{"formula": "orthorhombic ClP₃", "sg": "Cmc2₁", "xc": "r2SCAN+D3(BJ)", "lowest zone-center optical phonon frequency (negative if imaginary) [cm^-1]": -152.3}
{"formula": "trigonal HfN₄Nb₂Ru", "sg": "P3m1", "xc": "r2SCAN+SOC", "density of states within about 0.2 eV of the Fermi energy [states/eV per atom]": 0.273}
{"formula": "AlSb", "sg": "P63/mmc", "xc": "rMS-RPBEl", "cell volume per atom [A^3/atom]": 23.5, "observed": "AlSb (F-43m): volume = 28.86 Å³/atom (diffraction)"}
{"formula": "tetragonal LaPdSi", "sg": "I4₁md", "xc": "OFR2", "ΔH_f [eV/atom]": -0.97}